Q: What does PBEsol give for Ga₂AlP₂As in Cm (remark: without LO-TO splitting)?
A: The ω_max(Γ) is 429 cm⁻¹.

Task: estimate the CHGNet 0.3.0 (machine-learned potential) result for hexagonal WC (ε_biax = +2.25% in the (10-10) plane, all other strains zero) (remark: without LO-TO splitting).
Answer: ω_max(Γ) 310 cm⁻¹

Task: estimate the PET-OMAD-S (machine-learned potential) result for beta-Y₂Si₂O₇ in C2/m (remark: without LO-TO splitting).
Answer: ω_max(Γ) 1053 cm⁻¹

Q: What does PET-OMAD-S (machine-learned potential) give for hcp Zr (remark: without LO-TO splitting)?
A: The ω_max(Γ) is 161 cm⁻¹.

Task: estimate the PBEsol result for hexagonal Li3Sb in P63/mmc (remark: without LO-TO splitting).
Answer: ω_max(Γ) 424 cm⁻¹

Task: estimate the LDA result for strontiofluorite (SrF₂) (at p = 3 GPa) (remark: without LO-TO splitting).
Answer: ω_max(Γ) 320 cm⁻¹
When SrF2 (fluorite, Fm-3m) at ambient pressure is measured, the highest zone-centre phonon is 383 cm⁻¹ (300 K).

Task: estimate the PET-OMAD-S (machine-learned potential) result for α-BeO (remark: without LO-TO splitting).
Answer: ω_max(Γ) 862 cm⁻¹
Experimentally, it has a highest zone-centre phonon of 1097 cm⁻¹ (bromellite, Raman).

Q: What does PBEsol give for L12 TaIr₃ in Pm-3m (remark: without LO-TO splitting)?
A: The ω_max(Γ) is 179 cm⁻¹.

Q: What does AM05 give for WRu₂Al in Fm-3m (remark: without LO-TO splitting)?
A: The ω_max(Γ) is 324 cm⁻¹.

Q: What does PET-OMat-S (machine-learned potential) give for wurtzite AlN in P6₃mc (at p = 4 GPa) (remark: without LO-TO splitting)?
A: The ω_max(Γ) is 720 cm⁻¹.
When AlN (F-43m) is measured, the highest zone-centre phonon is 646 cm⁻¹ (film, infrared spectroscopic ellipsometry).

Task: estimate the r²SCAN result for L12 ScAl3 in Pm-3m (at 5 GPa) (remark: without LO-TO splitting).
Answer: ω_max(Γ) 371 cm⁻¹

Q: What does PBEsol give for RuAgCu2 in P4/mmm (remark: without LO-TO splitting)?
A: The ω_max(Γ) is 241 cm⁻¹.

Task: estimate the PBEsol result for AlNbCO in P3m1 (remark: without LO-TO splitting).
Answer: ω_max(Γ) 759 cm⁻¹

Task: estimate the PET-OMat-S (machine-learned potential) result for SrAs₂O₆ in P-31m (remark: without LO-TO splitting).
Answer: ω_max(Γ) 708 cm⁻¹

Task: estimate the PBEsol result for beta-NaN₃ (at p = 1.5 GPa) (remark: without LO-TO splitting).
Answer: ω_max(Γ) 2273 cm⁻¹

Q: What does r²SCAN give for Ti₂CuAl in P4/mmm (remark: without LO-TO splitting)?
A: The ω_max(Γ) is 368 cm⁻¹.